Simulation summary

At the HSE level, CsBeVSe3 (space group Cmcm) shows a theoretical band gap of 1.25 eV.
According to HSE, orthorhombic KNaBi2Ti4O12 (space group Amm2) has a theoretical band gap of 3.98 eV.
According to HSE, orthorhombic EuAlH5 (europium aluminum hydride) (space group P212121) has a theoretical band gap of 2.23 eV.
According to HSE, Na2PdS8O26 (space group P21/c) has a theoretical band gap of 3.92 eV.
At the r²SCAN level, tetragonal La5CuS8 (lanthanum copper sulfide) (space group I-4) shows a theoretical band gap of 1.14 eV.
According to GW (G0W0@r2SCAN), 2H-SnS2 has a theoretical band gap of 2.59 eV. When it is measured, the band gap is 2.48 eV (2H polytype, hexagonal layered, single crystal, 0 K, FTIR optical absorption).
At the HSE level, orthorhombic BaSeO4 (space group Pnma) shows a theoretical band gap of 6.16 eV.
At the r²SCAN level, monoclinic intermetallic Ca2AgAu3 (space group Cm) shows a theoretical band gap of 0.00 eV.
According to HSE, alpha-uranophane (CaU2Si2O10(OH)2·5H2O) has a theoretical band gap of 3.97 eV.
According to HSE, hexagonal Ni6Ge2Si (space group P-62m) has a theoretical band gap of 0.00 eV.
According to HSE, alpha-K2TaF7 has a theoretical band gap of 7.96 eV.
According to r²SCAN, orthorhombic intermetallic NbRuRhIr (space group Pmmm) has a theoretical band gap of 0.00 eV.
According to HSE, orthorhombic YAgSi (yttrium silver silicide) (space group Pnma) has a theoretical band gap of 0.00 eV.
At the HSE level, Sr2GeN2 (space group P42/mbc) shows a theoretical band gap of 0.33 eV.
At the HSE level, trigonal BaMnMoO6 (barium manganese molybdenum oxide) (space group P312) shows a theoretical band gap of 3.40 eV.
At the r²SCAN level, rhombohedral intermetallic YPdPtZn (space group R3m) shows a theoretical band gap of 0.00 eV.